Simulation summary

* Rb2Cu2Ti2PN3 [Fmm2]: MACE-MPA-0 (machine-learned potential) V/N 18.9 Å³ per atom
* trigonal magnesium cadmium oxide MgCd2O3 [P-3m1]: PET-OMat-S (machine-learned potential) V/N 12.3 Å³ per atom
* In2Ga2MgCdO8 [Cm]: PBEsol V/N 12.3 Å³ per atom
* B1 NaI: r²SCAN V/N 33.7 Å³ per atom; vs experimental value: volume = 33.90 Å³/atom (diffraction)
* cubic HfSiO4 [F-43m]: SevenNet-l3i5 (machine-learned potential) V/N 23.4 Å³ per atom; vs experimental value: HfSiO4 (I41/amd): volume = 10.73 Å³/atom (diffraction)
* TaNb3Ge2Se2 [C2]: PET-MAD-S 1.6 (machine-learned potential) V/N 17.6 Å³ per atom
* orthorhombic In-Ga compound In2Ga [Fmmm]: PBEsol V/N 23.0 Å³ per atom
* monoclinic SnSi5Ge2C4 [Pm]: PBE V/N 15.4 Å³ per atom
* CsCl-type RhFe: SevenNet-0 (machine-learned potential) V/N 13.7 Å³ per atom; vs experimental value: volume = 13.41 Å³/atom (diffraction)
* orthorhombic cadmium mercury zinc telluride CdHgZnTe3 [Imm2]: PET-OMat-S (machine-learned potential) V/N 34.1 Å³ per atom
* In3GaSb4 [P-43m]: PBE V/N 34.8 Å³ per atom
* orthorhombic tantalum niobium nitride TaNbN2 [Imm2]: MACE-MPA-0 (machine-learned potential) V/N 10.9 Å³ per atom
* cubic lithium zinc phosphide LiZnP [F-43m]: PET-OMAD-S+D3(BJ) (machine-learned potential) V/N 14.5 Å³ per atom; vs experimental value: volume = 16.08 Å³/atom (diffraction)
* tetragonal Zr-Ti-Li compound Zr3TiLi4 [I4mm]: PW91 V/N 20.8 Å³ per atom
* monoclinic Co-Pt-Pd-Ni compound Co2PtPdNi8 [Pm]: EAM (force field) V/N 11.5 Å³ per atom
* tetragonal aluminum gallium arsenide AlGa3As4 [P-4m2]: GFN1-xTB (tight binding) V/N 23.4 Å³ per atom